orthorhombic ScZr4In (Cmmm) by r²SCAN+SOC → average volume per atom 23.0 Å^3/atom
hexagonal MgZnSe2 (P-6m2) by DFT-r2SCAN → average volume per atom 23.5 Å^3/atom
Y9Al3SO2 (P-3m1) by SevenNet-l3i5 (machine-learned potential) → average volume per atom 22.4 Å^3/atom
cubic IrSn2 (Fm-3m), under biaxial strain of +0.75% in the (110) plane by DFT-r2SCAN → average volume per atom 21.7 Å^3/atom [experiment: unstrained IrSn2 (Fm-3m): volume 21.22 Å³/atom (diffraction)]
rhombohedral La2Rh3Al (R-3m) by DFT-r2SCAN → average volume per atom 19.2 Å^3/atom
rhombohedral In4BNP4 (R3m), uniaxial [0001] strain of -2.4% by DFT-PBEsol → average volume per atom 20.2 Å^3/atom
tetragonal TiCo4Al3 (P4/mmm), under biaxial strain of -2.4% in the (110) plane by DFT-PBEsol → average volume per atom 11.2 Å^3/atom
Sc2CoGa (P4/mmm) by r²SCAN+rVV10 → average volume per atom 17.1 Å^3/atom
tetragonal La2Sb4O8BrCl (I4/mmm) by DFT-r2SCAN → average volume per atom 17.0 Å^3/atom
monoclinic HfPtTe4 (P2/m) by vdW-DF2 → average volume per atom 33.4 Å^3/atom
TiTaRe4 (F-43m) by DFT-r2SCAN → average volume per atom 16.2 Å^3/atom
α-boron oxide by DFT (LDA) → average volume per atom 8.6 Å^3/atom [experiment: volume 9.05 Å³/atom (diffraction)]
orthorhombic Ag12Sn3Au (Fmm2) by DFT-PBEsol → average volume per atom 17.8 Å^3/atom
LaSbO4 (I41/a) by MACE-MPA-0 (machine-learned potential) → average volume per atom 14.7 Å^3/atom
cubic barium titanate (Pm-3m), at a pressure of 4 GPa by rigid-ion Morse (force field) → average volume per atom 12.5 Å^3/atom [experiment: BaTiO3 (Pm-3m) at ambient pressure: volume 13.61 Å³/atom (diffraction)]
trigonal PbCd2Se2Te (P3m1) by SCAN+rVV10 → average volume per atom 26.1 Å^3/atom
monoclinic InNbP2O8 (C2/m), at a pressure of 9 GPa by r²SCAN+rVV10 (remark: doubtful: it relaxed to a cell whose proportions differ from the given one's by over 8%) → average volume per atom 11.2 Å^3/atom
orthorhombic Mg4Mo3WN8 (Imm2) by DFT-r2SCAN → average volume per atom 9.7 Å^3/atom
hexagonal Cu7Ag (P-6m2) by DFT-PBEsol → average volume per atom 12.1 Å^3/atom
monoclinic K2AgAuSe2 (C2/m) by DFT-PBEsol → average volume per atom 28.7 Å^3/atom
tetragonal SrPbW2O8 (I-4) by DFT-HSE06 → average volume per atom 15.1 Å^3/atom
skippenite (Bi2Se2Te) (R-3m) by PET-OMat-S+D3(BJ) (machine-learned potential) → average volume per atom 30.2 Å^3/atom [experiment: volume 29.43 Å³/atom (diffraction)]
Rb2In2As2O (C2/m) by PBEsol+D3(BJ) → average volume per atom 25.4 Å^3/atom
tetragonal PuOI (P4/nmm) by rVV10 → average volume per atom 24.9 Å^3/atom [experiment: volume 24.97 Å³/atom (diffraction)]